Computed values

Within DFT-r2SCAN, CuKCs4O2Te (P4/mmm) (on the lattice of Cs4KCuO2Se) is found to have a computed bandgap of 1.1 eV. intermetallic Pd5Au2Cu (I4/mmm) was studied in BEEF-vdW (remark: doubtful), where its average DOS within approximately ±0.2 eV of the Fermi level equals 0.869 states/eV per atom. Within DFT-PBEsol, MgY2Rh (P4/mmm) is found to have a bulk modulus B_0 of 57 GPa. PtGeSi (P4/nmm) was studied in SevenNet-0 (machine-learned potential), where its C44 equals 20.21 GPa, its Poisson's ratio from the Hill-averaged bulk and shear moduli equals 0.416, its longitudinal sound speed in the polycrystalline material equals 3.953 km/s, its v_t (polycrystal) equals 1.496 km/s and its Debye temperature from elastic constants equals 194.9 K. intermetallic LaPt3Ga4 (P4/mmm) was studied in DFT (LDA), where its average volume per atom equals 18 Å³/atom. the lanthanum gold zinc germanide LaAuZn2Ge (I4mm) was studied in DFT-r2SCAN, where its average volume per atom equals 20 Å³/atom. Within DFT-PBEsol, NiAs-type IrSb is found to have a lattice parameter along the a axis of 4.017 Å, a cell length c of 5.525 Å, a theoretical density of 13.51 g/cm^3, an average nearest-neighbor distance ⟨d_NN⟩ of 2.699 Å, a d_min(Ir–first shell) of 2.699 Å and a maximum first-shell bond length around iridium of 2.762 Å. In experiments on IrSb (P63/mmc), a = 3.978, c = 5.521 Å. the vanadium indium zinc carbide V4InZnC2 (P-6m2) was studied in DFT-r2SCAN, where its average volume per atom equals 13 Å³/atom. Within DFT-HSE06, LaAu2ZnAl2 (P-3m1) (on the lattice of LaAu2ZnGa2) is found to have a computed bandgap of 0.0 eV. intermetallic Ti2AuNiAl2 (P-6m2) was studied in EAM (force field), where its modulus of rigidity (Hill average) equals 22.20 GPa, its modulus of elasticity (Hill average) equals 61.48 GPa, its C11 equals 122.4 GPa, its C12 equals 77.39 GPa, its C13 equals 54.89 GPa and its C33 equals 184.1 GPa. Ga4NP3 (R3m) was studied in DFT-r2SCAN, where its formation energy equals -0.4 eV/atom. intermetallic MoFeCoPb (F-43m) was studied in DFT (LDA), where its formation energy equals 0.4 eV/atom. CaMoO4 (P21/c) was studied in DFT-HSE06, where its formation energy equals -2.5 eV/atom. Measurements on CaMoO4 (powellite, tetragonal, I41/a) find a formation enthalpy of -1546 kJ/mol (298 K). Cd2Sn2As2BiSb (C2) (at 0.5 GPa) was studied in rMS-RPBEl (remark: doubtful: the gap is so narrow that the bands may be crossed or inverted), where its computed lowest direct bandgap equals 0.040 eV. Al2SSe2 (I4_1md) was studied in r2SCAN+rVV10, where its effective mass of electrons equals 0.39 m₀. the thallium fluoride TlF (P4/nmm) (at 1 GPa) was studied in vdW-DF3-opt2, where its average volume per atom equals 20 Å³/atom. Experiment gives TlF (P4/nmm) at ambient pressure a volume of 21.91 Å³/atom (diffraction). Within DFT-r2SCAN, the lanthanum nickel silicide LaNiSi (I4_1md) is found to have a theoretical density of 6.115 g/cm^3, an average nearest-neighbor distance ⟨d_NN⟩ of 2.597 Å, a lattice parameter along the a axis of 4.192 Å, a cell length c of 13.95 Å and an avg. NN distance at the Si site (3 neighbors) of 2.373 Å. Experiment gives it a = 4.18, c = 14.078 Å (powder XRD). Within rVV10, C2F4 (P2_1/c) (at 3 GPa) (remark: without LO-TO splitting) is found to have a highest phonon wavenumber at q = 0 (without LO–TO splitting) of 1850 cm^-1. In5P3S3 (Pmm2) was studied in DFT-PBEsol, where its average volume per atom equals 26 Å³/atom. Within DFT-PBEsol, intermetallic TaRhPtMn (I-4m2) is found to have a net magnetic moment μ of 0.0 Bohr magnetons per atom. 4H-SnS2 (P63mc) (+4.5% biaxial strain in the (0001) plane) was studied in HSE06+D3(BJ), where its computed lowest direct bandgap equals 1.756 eV. As measured, unstrained SnS2 (CdI2 type, P-3m1) has a smallest direct gap of 2.88 eV (single crystal, forbidden direct transitions, optical absorption). Si3CGe2 (I-4m2) (-3.6% uniaxial strain along [110]) was studied in GFN1-xTB (tight binding), where its lowest Γ-point phonon frequency excluding acoustic modes (imaginary reported as negative) equals 82.30 cm^-1. Within DFT-r2SCAN, InY4Ga3 (P4/mmm) is found to have a theoretical density of 5.951 g/cm^3, an average nearest-neighbor distance ⟨d_NN⟩ of 3.119 Å, a lattice parameter along the a axis of 5.107 Å, a cell length c of 7.271 Å and an avg. NN distance at the In site (8 neighbors) of 3.165 Å. Within MS-PBEl, the palladium silver gold antimonide Pd6AgAu3Sb2 (Cm) (remark: doubtful: it relaxed to a cell whose proportions differ from the given one's by over 8%) is found to have a computed bandgap of 0.0 eV.